When CuGaSe2 (I-42d) at ambient pressure is measured, a = 5.6 Å (experimental value quoted from Hahn et al.). When CuGaSe2 (chalcopyrite, I-42d) at ambient pressure is measured, the density is 5.57 g/cm³ (298 K).
Q: What does GGA-PBE give for chalcopyrite CuGaSe2 [I-42d] (at 2 GPa)?
A: The unit-cell edge length a is 5.614 Å, the lattice constant c is 11.14 Å, the D_calc is 5.508 g/cm^3, the ⟨dNN⟩ is 2.414 Å, the minimum first-shell coordination distance d_min of Ga is 2.447 Å and the d_max from Ga to its first coordination shell is 2.447 Å.

Q: What does GGA-PBEsol give for Li4ZrCO6 [C2] (at 16 GPa)?
A: The mean atomic volume is 9 Å³ per atom.

Q: What does Stillinger-Weber (force field) give for trigonal Zn4S3Se [P3m1, trigonal] (+1% (11-20) biaxial strain)?
A: The mean atomic volume is 21 Å³ per atom.

Task: estimate the GGA-PBEsol result for tetragonal GaAlN2 [P-4m2, tetragonal].
Answer: Hill shear modulus 112.2 GPa, polycrystalline Young's modulus (Hill) 282.4 GPa, single-crystal elastic constant C11 382.2 GPa, single-crystal elastic constant C12 51.71 GPa and single-crystal elastic constant C13 153.7 GPa

Q: What does GFN1-xTB (tight binding) give for Ga5P2As2Sb [I-4m2]?
A: The single-crystal elastic constant C44 is 35.72 GPa.

Q: What does PBE+D4 give for trigonal SrCaCu2Sb2 [P-3m1, trigonal] ([0001] axis strained uniaxially by -2%)?
A: The calculated band gap is 0.0 eV.

Q: What does GGA-PBEsol give for rhombohedral GaB3SbAs3 [R3m, rhombohedral] (Cm ordered phase, 50% dissimilar pairs)?
A: The unit-cell edge length a is 7.242 Å, the lattice constant c is 8.894 Å, the D_calc is 5.521 g/cm^3 and the ⟨dNN⟩ is 2.180 Å.

Q: What does rev-vdW-DF2 give for tetragonal CuSnO2 [P4mm, tetragonal]?
A: The mean atomic volume is 16 Å³ per atom.

Q: What does r²SCAN give for rhombohedral MgHgSeTe [R3m, rhombohedral]?
A: The mean atomic volume is 31 Å³ per atom.

Q: What does HSE03 give for a two-dimensional structure of Ge2PBr (in-plane εxx = εyy = +2%)?
A: The calculated band gap is 1.4 eV.

Q: What does GLLB-SC give for cubic Zr3SiO8 [P-43m, cubic] (+3.6% [110] uniaxial strain, lateral dimensions fixed) (remark: doubtful)?
A: The mh* (harmonic average over directions) is 4.477 m_e.

Q: What does GGA-PBEsol give for NbSiC2 [P63mc]?
A: The mean density of states in a window of roughly ±0.2 eV centred on EF is 0.402 states/eV per atom, the Hill shear modulus is 81.67 GPa, the polycrystalline Young's modulus (Hill) is 215.7 GPa, the single-crystal elastic constant C11 is 361.4 GPa, the single-crystal elastic constant C12 is 116.4 GPa and the single-crystal elastic constant C13 is 113.5 GPa.

Q: What does HSE06@PBE give for Pb2CO3Br2 [P4/mbm] (at 2.5 GPa)?
A: The calculated Eg^dir is 3.714 eV.

Task: estimate the PET-OMat-S+D3(BJ) (machine-learned potential) result for tetragonal CsAgMgSe2 [P-4m2, tetragonal] (remark: without LO-TO splitting).
Answer: highest phonon wavenumber at q = 0 (without LO–TO splitting) 258 cm⁻¹

In the lab, Ba2ZnOsO6 (Fm-3m) at ambient pressure shows a = 8.098 Å (powder, 295 K, X-ray diffraction).
Q: What does GGA-PBEsol give for Ba2ZnOsO6 [Fm-3m] (at 3 GPa)?
A: The unit-cell edge length a is 7.987 Å, the D_calc is 8.163 g/cm^3 and the ⟨dNN⟩ is 2.116 Å.

Q: What does GGA-PBE give for rhombohedral GaAlNP [R3m, rhombohedral]?
A: The ΔEf is -0.4 eV per atom.